Calculated properties

germanium carbide [R-3m, rhombohedral] by DFT-PBE -> directionally averaged hole effective mass (harmonic mean) 0.289 mₑ, Hill-averaged shear modulus G_H 128.0 GPa, aggregate Young's modulus Y (VRH) 298.7 GPa, elastic constant C11 358.1 GPa, elastic constant C12 59.52 GPa
1T-VS2 [P-3m1], on the lattice of TiS2 by rev-vdW-DF2 -> DOS near E_F (about ±0.2 eV) 0.494 states/eV per atom, mean Fermi speed 1.444 10⁵ m/s, spin polarisation near the Fermi level 63.30 %, Hill-averaged shear modulus G_H 23.91 GPa, aggregate Young's modulus Y (VRH) 52.98 GPa, elastic constant C11 88.41 GPa
ZrPbN2 [P3m1, trigonal] by DFT-PBE -> calculated direct band gap 0.969 eV
IrSrBa2O6 [Fm-3m, cubic], -1% uniaxial strain along [001] by DFT-PBEsol (remark: not the ground state; doubtful) -> DOS near E_F (about ±0.2 eV) 0.883 states/eV per atom, spin polarisation near the Fermi level 27.27 %
BaZn2CTe [P3m1] by DFT-PBE -> heat of formation -0.04 eV atom⁻¹
Mn3ZnMgLiO8 [R3m, rhombohedral], -2.25% biaxial strain in the (0001) plane, other dimensions held by DFT-PBEsol -> net magnetization 0.57 μB/atom
Ge11Si3 [Cm, monoclinic] by DFT-PBE (remark: doubtful: it includes the strain energy of another functional's geometry) -> heat of formation 0.03 eV atom⁻¹
zirconium monosulfide [P4/nmm, tetragonal] by DFT-r2SCAN -> average volume per atom 18.0 Å³ per atom [experiment: volume = 19.88 Å³/atom (diffraction)]
AgF [Pm-3m], +2% biaxial strain in the (001) plane by SCAN (remark: doubtful) -> DOS near E_F (about ±0.2 eV) 0.055 states/eV per atom
ScAlO3 [Cm] by LAK -> directionally averaged hole effective mass (harmonic mean) 1.702 mₑ
lithium arsenate [Pnma, orthorhombic], on the lattice of Li3PO4 by HSE06@PBE -> calculated energy gap 6.38 eV
GaInPAs [P3m1, trigonal] by HSE06+D3(BJ) -> calculated energy gap 0.95 eV
marcasite-type ruthenium diarsenide by DFT-PBEsol -> lowest zone-center optical phonon frequency (negative if imaginary) 129.0 1/cm
Al5As4Sb [I-4m2, tetragonal], +1% biaxial strain in the (001) plane by PET-MAD-S 1.6 (machine-learned potential) -> average volume per atom 24.4 Å³ per atom
B11 ZrAg [P4/nmm] by AM05 -> DOS near E_F (about ±0.2 eV) 0.578 states/eV per atom, mean Fermi speed 4.646 10⁵ m/s
Ni3Si [Pm-3m] by DFT (LDA) -> elastic constant C44 153.2 GPa, Poisson's ratio (Voigt–Reuss–Hill average) 0.296, longitudinal sound velocity v_l (polycrystalline) 7.157 km s⁻¹, shear sound speed (polycrystalline) 3.850 km s⁻¹, θ_D^el 592.7 K
TaCrAlC [P-3m1], at 5 GPa by DFT-r2SCAN -> volumetric strain -2.299 %
La2TiMnS6 [Fm-3m] by DFT-PBE (remark: doubtful: it includes the strain energy of another functional's geometry) -> heat of formation -1.42 eV atom⁻¹
SbI3Cl8 [P-1, triclinic], +0.5% uniaxial strain along [100] by PBE+D3(BJ) (remark: doubtful) -> directionally averaged hole effective mass (harmonic mean) 3.118 mₑ
cesium hexafluorostannate [P-3m1, trigonal] by DFT (LDA) -> CBM effective mass 0.62 mₑ
SnAgKF6 [F-43m, cubic] by PBE+D3(BJ) -> heat of formation -2.26 eV atom⁻¹
BiSbSeTe2 [P21/m, monoclinic], +2.4% biaxial strain in the (010) plane by PBE+D3(BJ) -> longest Sb bond length in the first coordination shell 3.308 angstrom, ε_⊥ (normal to the (010) plane) -1.237 %
Zr2WTaSi4 [Pmmm, orthorhombic], at 2.5 GPa by RPBE -> DOS near E_F (about ±0.2 eV) 0.558 states/eV per atom
Zn6S4SeTe [P3m1, trigonal] by DFT-PBEsol -> calculated direct band gap 0.166 eV
W2SSe3 [Pmn21, orthorhombic], +5.4% shear strain between [100] and [010] by r2SCAN+D3(BJ) -> ΔE vs. the undeformed cell 2.804 meV per atom, shear stress 0.751 GPa
In4AlN5 [C2/m], +2% biaxial strain in the (001) plane by GFN1-xTB (tight binding) -> ΔE vs. the undeformed cell 7.832 meV per atom, mean in-plane stress (negative in compression) 4.400 GPa
MoWTa4C6 [P3m1, trigonal] by PET-OMAD-S (machine-learned potential) -> lowest zone-center optical phonon frequency (negative if imaginary) -55.86 1/cm
TiTaAl4 [Amm2] by DFT-PBE -> heat of formation -0.30 eV atom⁻¹
titanium monosilicide [Cmmm, orthorhombic] by LAK -> DOS near E_F (about ±0.2 eV) 0.532 states/eV per atom
NiCo3Si8 [Cmmm, orthorhombic], +1% biaxial strain in the (001) plane, other dimensions held by GFN1-xTB (tight binding) -> ΔE vs. the undeformed cell 2.661 meV per atom, mean in-plane stress (negative in compression) 2.939 GPa
iridium oxide [P42/mnm, tetragonal] by DFT-PBE -> a-axis lattice constant 4.540 angstrom, lattice parameter c 3.189 angstrom, ρ_calc 11.33 g/cm^3, avg. NN distance r_NN 1.981 angstrom, shortest Ir–X distance (X in the first shell) 1.981 angstrom, longest Ir bond length in the first coordination shell 2.014 angstrom [experiment: a = 4.49, c = 3.14 Å (rutile), density = 11.7 g/cm³]
SnCaF4 [P4/nmm, tetragonal], on the lattice of CaPbF4 by HSE06@PBE -> calculated energy gap 4.51 eV